Calculated properties

| compound | symmetry | case | functional | remark | ω_max(Γ) [cm⁻¹] | measured |
|---|---|---|---|---|---|---|
| NiZnGa2 | P-3m1 | - | PET-OMat-S (machine-learned potential) | without LO-TO splitting | 274 | - |
| rock-salt hafnium(III) nitride | Fm-3m | -1% uniaxial strain parallel to [001] | DFT (PBE) | without LO-TO splitting | 516 | - |
| HfW2Ta3N6 | Pmm2 | - | MACE-MPA-0 (machine-learned potential) | without LO-TO splitting | 527 | - |
| cubic tungstia | - | - | PET-OMAD-S (machine-learned potential) | without LO-TO splitting | 581 | - |
| GaAl2As3 | P3m1 | +1.2% biaxial strain in the (0001) plane | DFT (PBEsol) | without LO-TO splitting | 365 | - |
| AuBiZr2O6 | P4/mmm | - | MACE-MPA-0 (machine-learned potential) | without LO-TO splitting | 686 | - |
| In4Ga3As7 | R3m | R3m order with 29% unlike pairs | PET-OMAD-S+D3(BJ) (machine-learned potential) | without LO-TO splitting | 264 | - |
| Pb2HfZrO6 | P4mm | - | SevenNet-l3i5+D3(BJ) (machine-learned potential) | without LO-TO splitting | 772 | - |
| MoNi | P4/mmm | -0.8% biaxial strain in the (001) plane | MACE-MPA-0 (machine-learned potential) | without LO-TO splitting | 211 | - |
| FeAg | P4/mmm | - | EAM (force field) | without LO-TO splitting | 222 | - |
| magnesium germanium nitride | R-3m | - | DFT (PBE) | without LO-TO splitting | 641 | - |
| ZnCdAl | P4mm | - | SevenNet-0 (machine-learned potential) | without LO-TO splitting | 228 | - |
| rock-salt baria | - | at a pressure of 1 GPa | DFT (LDA) | without LO-TO splitting | 131 | BaO (Fm-3m) at ambient pressure: highest zone-centre phonon = 146 cm⁻¹ (infrared TO mode) |
| La2RuAlO6 | P4/mmm | - | PET-OMat-S (machine-learned potential) | without LO-TO splitting | 725 | - |
| tantalum disulphide | R-3m | - | vdW-DF2 | without LO-TO splitting | 342 | TaS2 (2H, P63/mmc): highest zone-centre phonon = 400 cm⁻¹ (Raman spectroscopy) |
| antifluorite dipotassium selenide | - | - | DFT (PBE) | without LO-TO splitting | 115 | - |